DFT results

β-elemental tin (I4₁/amd) was studied in MS2, where its near-Fermi-level density of states (DOS, window half-width ≈ 0.2 eV) equals 0.449 states/eV per atom and its mean carrier speed at the Fermi energy equals 13.22 10⁵ m/s.
CdCl2-type nickelous iodide was studied in WC (remark: not the ground state), where its total magnetic moment per atom equals 0.67 μB/atom.
Ag₂CoSn (Pm) (magnetic ordering: ferromagnetic) was studied in PBEsol, where its unit-cell parameter a equals 4.928 Å, its b equals 4.578 Å, its cell length c equals 5.810 Å, its mass density equals 9.968 g/cm³, its mean distance to the closest neighbouring atom equals 2.643 Å and its conventional-cell β equals 90.48 deg.
cubic perovskite rubidium lead trichloride (Pm3̄m) (at 1 GPa) was studied in r2SCAN, where its volume equals 34.7 Å^3/atom.
Within PBEsol, AlNi (P4/mmm) (on the lattice of AlCu) is found to have an elastic stiffness constant C13 of 94.69 GPa, an elastic stiffness constant C33 of 115.1 GPa, an elastic stiffness constant C44 of 87.16 GPa, a maximum atom-resolved spin moment of 0.000 μB, a Poisson's ratio (Voigt–Reuss–Hill average) of 0.288 and a speed of sound (longitudinal, polycrystalline) of 5.718 km/s. Measurements on unstrained AlNi (Pm-3m) find a Poisson's ratio of 0.307.
indium(II) selenide (I4/mcm) was studied in LDA (remark: without LO-TO splitting), where its top zone-centre optical mode equals 234 cm-1. In experiments on InSe (gamma (layered), R3m), the highest zone-centre phonon is 227 cm⁻¹ (Raman).
Within PBE, CuMg₂O₃ (Immm) (uniaxially strained by -1.6% along [010]) is found to have a unit-cell parameter a of 3.039 Å, a b of 4.175 Å, a cell length c of 9.083 Å, a mass density of 4.616 g/cm³, a mean distance to the closest neighbouring atom of 2.088 Å and a min. Mg–1NN distance of 2.088 Å.
Mo3WS8 (Imm2) (+0.75% uniaxial strain along [001]) was studied in PBE, where its calculated direct gap E_g,dir equals 1.553 eV.
Within PBEsol, YSc2AlN4 (I-4m2) (+1.5% biaxial strain in the (001) plane) (remark: doubtful: the gap is so narrow that the bands may be inverted) is found to have a harmonic average of the effective mass of holes over crystal directions of 0.385 mₑ.
Ag₂Se₄SiZn (I4̄) was studied in PBEsol, where its volume equals 23.5 Å^3/atom.
AlIn₂O₆Sc (R3) ((0001) plane strained biaxially by -1.2%) was studied in PBEsol, where its volume equals 11.1 Å^3/atom.
NiAs-type nickel monoantimonide (uniaxially strained by +1% along [0001]) was studied in LDA (remark: without LO-TO splitting), where its top zone-centre optical mode equals 256 cm-1.